We ran r²SCAN+U on CoMn2F6 (P21/c) and found that its largest atomic moment is 4.22 μB, its magnetisation is 0.00 T and its lead of parallel spins over the best other order is -19 meV per magnetic atom.

When HfPtGa (F-43m) is calculated with r2SCAN meta-GGA, the largest atomic moment is 0.19 μB, the magnetisation is 0.14 T, the size of the spin polarisation at Fermi level is 56 % and the lead of parallel spins over the best other order is 9 meV per magnetic atom.

When L11 CoPt is calculated with r2SCAN meta-GGA, the largest atomic moment is 2.09 μB, the magnetisation is 0.97 T, the size of the spin polarisation at Fermi level is 62 % and the lead of parallel spins over the best other order is 112 meV per magnetic atom. In experiments on CoPt (L1_0, P4/mmm), the saturation magnetisation is 1.01 T. In experiments on CoPt (P4/mmm), the ordered moment is 1.7 μB (for Co, on a powder).

We ran r2SCAN meta-GGA on MgVO3 (P-1) and found that its largest atomic moment is 0.73 μB, its magnetisation is 0.00 T and its lead of parallel spins over the best other order is -14 meV per magnetic atom.